At the rev-vdW-DF2 level, lithium cyanamide [I4/mmm, no. 139] shows an average volume per atom of 11.7 Å3/atom. In experiments on Li2CN2 (I4/mmm), the volume is 11.78 Å³/atom (diffraction).
At the PBEsol, at 300 K with vibrations level, rock-salt lanthanum antimonide [Fm-3m, no. 225] shows a PBEsol volume at room temperature including vibrational effects of 33.90 Å3/atom. Experiment gives LaSb (Fm-3m) a volume of 34.35 Å³/atom (diffraction).
According to PBE, PtPdAs [P-62m, no. 189] has a density of 12.67 g cm⁻³, an energy above the lowest-energy combination of other phases of 86 meV/atom, a cohesive energy of 4.32 eV/atom and a DOS at EF of 0.58 per eV per atom.
According to HSE06, cadmium aluminate [I-4, no. 82] has a calculated minimum direct energy gap of 4.77 eV.